At the r2SCAN+rVV10 level, FePS₃ (space group C2/m, monoclinic) shows a unit-cell parameter a of 5.864 angstrom, a lattice constant b of 10.302 angstrom, a lattice constant c of 6.697 angstrom and an interaxial angle β of 107.30 deg. Experiment gives it a = 5.94, b = 10.26 Å (on the paper's own axes).
According to HSEsol, CoPt3 (space group Pm-3m) has a unit-cell parameter a of 3.848 angstrom. In the lab, it shows a = 3.831 Å (Cu3Au (L1_2) type, ordered at 700 C).
At the DFT-PBEsol level, phase II CsNO₃ shows a unit-cell parameter a of 10.832 angstrom and a lattice constant c of 7.671 angstrom. When CsNO3 (P31) is measured, a = 10.95, c = 7.8 Å (diffraction).
According to PBE+D3, ZnBr₂ (space group I4₁/acd, tetragonal) has a unit-cell parameter a of 11.274 angstrom and a lattice constant c of 21.922 angstrom. Experiment gives it a = 11.389, c = 21.773 Å (diffraction).
At the BEEF-vdW level, Cs₃Cu₂I₅ (space group Pnma, orthorhombic) shows a unit-cell parameter a of 10.636 angstrom, a lattice constant b of 11.984 angstrom and a lattice constant c of 14.852 angstrom. In experiments on it, a = 10.147, b = 11.675, c = 14.386 Å (diffraction, on the paper's own axes).
At the DFT-HSE06 level, tetragonal U₃Si shows a unit-cell parameter a of 6.055 angstrom and a lattice constant c of 8.481 angstrom. When it is measured, a = 6.017, c = 8.679 Å (body-centered tetragonal, X-ray diffraction).
According to HSE06+D3, Heusler Co₂VGa has a unit-cell parameter a of 5.669 angstrom. In experiments on it, a = 5.779 Å.
At the PBE0 level, BaLa₂ZnO₅ (space group I4/mcm, tetragonal) shows a unit-cell parameter a of 6.892 angstrom and a lattice constant c of 11.589 angstrom. Experimentally, it has a = 6.91, c = 11.598 Å (tetragonal, x-ray powder Rietveld refinement).
At the HSE06+D3 level, NdAlO3 (space group R-3c) shows a unit-cell parameter a of 5.281 angstrom and a lattice constant c of 12.770 angstrom. As measured, it has a = 5.321, c = 12.916 Å (powder XRD).
At the r2SCAN+rVV10 level, LuRh₂ Laves phase shows a unit-cell parameter a of 7.387 angstrom. Experiment gives it a = 7.412 Å (C15 Cu2Mg type).
At the optB86b-vdW level, γ-Ni₃₁Si₁₂ shows a unit-cell parameter a of 6.638 angstrom and a lattice constant c of 12.220 angstrom. In the lab, Ni31Si12 (P321) shows a = 6.671 Å (trigonal P321, diffraction).
At the revPBE+D3 level, K (space group Im-3m) shows a unit-cell parameter a of 5.213 angstrom. In experiments on K (Im-3m), a = 5.34 Å (bcc, 298 K).